Calculated properties

According to r²SCAN+rVV10, Cu3As2 (space group C2/m) has a heat of formation of 0.04 eV atom⁻¹.
According to r2SCAN, KTiCd5 (space group P3m1) has a heat of formation of -0.05 eV atom⁻¹.
According to r2SCAN, Mn2IrAl (space group P4/mmm) has a heat of formation of -0.54 eV atom⁻¹.
According to r²SCAN+rVV10, VAg2As2 (space group P-4m2) has a heat of formation of 0.05 eV atom⁻¹.
When Bi2S3 (Pnma) is measured, the formation enthalpy is -143.1 kJ/mol (298 K, tabulated standard enthalpy of formation). According to r²SCAN+rVV10, Bi2S3 (space group P21/m) has a heat of formation of -0.43 eV atom⁻¹.
At the r2SCAN level, AlTiTaN4 (space group P21/c) shows a heat of formation of -1.45 eV atom⁻¹.
According to r2SCAN, CaCrAs (space group P4/nmm) has a heat of formation of -0.83 eV atom⁻¹.
At the r²SCAN+rVV10 level, WBi (space group P63/m) shows a heat of formation of 0.55 eV atom⁻¹.
According to r2SCAN, LaRh2 (space group P6/mmm) has a heat of formation of -0.50 eV atom⁻¹.
According to r2SCAN, SiF4 (space group I-43m) has a heat of formation of -3.38 eV atom⁻¹.
According to r²SCAN+rVV10, HfTiSe3 (space group R-3) has a heat of formation of -1.37 eV atom⁻¹.
According to PBEsol, ZrNb2N2 (space group P63/mmc) has a heat of formation of -1.29 eV atom⁻¹.
Measurements on TeO2 (P41212) find a formation enthalpy of -77.3 kcal/mol (298 K). According to r²SCAN+rVV10, rutile TeO2 has a heat of formation of -0.79 eV atom⁻¹.
According to r²SCAN+rVV10, Zn5CN2 (space group P21) has a heat of formation of -0.04 eV atom⁻¹.
According to r²SCAN+rVV10, HgMn3Te4 (space group P-4m2) has a heat of formation of -0.44 eV atom⁻¹.
At the r²SCAN+rVV10 level, Fe2TeSe3 (space group Pm) shows a heat of formation of -0.24 eV atom⁻¹.
According to r²SCAN+rVV10, VCr2CoAs3 (space group C2/m) has a heat of formation of -0.33 eV atom⁻¹.
At the r2SCAN level, La2SiO4 (space group Cmcm) shows a heat of formation of -3.31 eV atom⁻¹.
At the PBEsol level, Ti5Co6Ni2Cu2In5 (space group I-4m2) shows a heat of formation of -0.28 eV atom⁻¹.
At the r²SCAN+rVV10 level, Sc(AsF6)F2 (space group P21/c) shows a heat of formation of -3.04 eV atom⁻¹.
According to r2SCAN, RuB3 (space group P-6m2) has a heat of formation of -0.16 eV atom⁻¹.
At the r²SCAN+U level, La4Cu3MoO12 (space group P21/m) shows a heat of formation of -2.60 eV atom⁻¹.
At the r2SCAN level, V8BC13H13Se16 (space group P3) shows a heat of formation of -0.43 eV atom⁻¹.
According to r2SCAN, Ti3Mo (space group Fm-3m) has a heat of formation of -0.01 eV atom⁻¹.